Computed values

Pb2HfTiO6 in I4mm, at 7.5 GPa by CHGNet 0.3.0 (machine-learned potential) => atomic volume 13.0 A^3/atom
MoNbN2 in P-6m2, at 7.5 GPa by DFT-r2SCAN => atomic volume 10.2 A^3/atom
AlFe in Pm-3m by DFT-PBE => mean density of states in a window of roughly ±0.2 eV centred on E_F 1.110 states/eV per atom, average Fermi velocity 3.049 10⁵ m/s, spin polarization around the Fermi energy -75.48 %, isotropic shear modulus μ (Hill approximation) 98.06 GPa, Young's modulus (Voigt–Reuss–Hill average) 248.2 GPa, maximum site-projected spin moment 0.735 Bohr magnetons; vs experiment: Young's modulus = 260 GPa, ordered moment = 0 μB (for Fe)
Hf3Pb3N8 in Imm2 by PET-OMAD-S (machine-learned potential) => atomic volume 14.2 A^3/atom
ordered Hf0.5Zr0.5S2, 2D sheet, uniaxial ΔL/L_0 = +3% along the in-plane direction orthogonal to a shortest lattice vector by PBE+SOC => electron affinity 5.21 eV
YSc4GaN6 in Cm by mBJ => calculated E_g (direct) 1.431 eV
CdPbSeTe in R3m, at 4 GPa by PET-OMat-S (machine-learned potential) => atomic volume 27.2 A^3/atom
Al9Cu2Ni2Ti2 in P3m1, +1.12% shear, axes [0001] and [11-20] by DFT-PBEsol => mean density of states in a window of roughly ±0.4 eV centred on E_F 0.471 states/eV per atom, energy relative to the unstrained structure 0.388 meV atom⁻¹, stress in shear 0.730 GPa